{"compound": "LiBC", "space_group": "P-6m2", "method": "DFT-LDA", "remark": "without LO-TO splitting", "top zone-centre optical mode [1/cm]": 1226, "expt.": "LiBC (P63/mmc): highest zone-centre phonon 1172 cm⁻¹ (powder, 295 K, micro-Raman)"}